Calculated properties

## Pd7Te (Fm-3m)
r2SCAN, for the best-conducting or the mean polarisation results
remark: above a zero of ε1 at 0.76 eV that is too damped to count
energy ħω_pl of the lowest plasma resonance (highest-conductivity or mean polarisation): 20.73 eV

## BiBa3BO3 (P6_3/mmc)
HSE06 hybrid DFT results
calculated energy gap: 2.29 eV

## Th2Tl3 (P4/m), (310) surface
r2SCAN meta-GGA results
surface energy σ: 0.91 J/m²

## Au4Mn (110) (I4/m)
r2SCAN meta-GGA results
WF: 4.88 eV

## pseudowollastonite-type SrGeO3 (C2/c)
r2SCAN meta-GGA results
volume: 16.0 Å3/atom
observed: volume = 15.91 Å³/atom (293 K, diffraction)

## Sc3ZrO (P4/mmm), (111) surface
r2SCAN meta-GGA results
WF: 3.78 eV

## beta-Hf2O9P2
r2SCAN meta-GGA results
density: 5.50 g/cm^3
decomposition energy (negative if stable): 5 meV atom⁻¹
atomization energy per atom: 6.58 eV per atom

## IrBa2Ge (R3m)
the Boltzmann equation for a metal (on r2SCAN's electron-phonon coupling, with PBEsol's spin-orbit correction) results
conduction-electron mean free path at 300 K calculated with r2SCAN plus any correction for spin-orbit interaction: 3.1 nm
phonon-limited electrical resistivity at 300 K (r2SCAN, including any spin-orbit correction): 91.61 μΩ·cm
line resistivity at 8 nm linewidth and 300 K (square cross-section, r2SCAN with any spin-orbit coupling correction): 76.1 μΩ·cm
τ_Drude(300 K): 7.6 fs
resistivity anisotropy ρ_max/ρ_min (r2SCAN, with any spin-orbit correction): 18.98
minimum over directions of the phonon-limited resistivity ρ at 300 K (r2SCAN, with SOC correction if any): 62.68 μΩ·cm

## Sc3IrO (Cmcm)
r2SCAN meta-GGA results
compression modulus: 132 GPa

## Be2MgAs2 (P-3m1)
r2SCAN meta-GGA results
modulus of rigidity (G): 53 GPa
elastic modulus (E): 130 GPa

## Ti3MgLa2Ca2O12 (P1)
HSE06 hybrid DFT results
heat of formation: -3.32 eV per atom

## Ti6Na2O13 (C2/m)
r2SCANh results
static relative permittivity: 35.4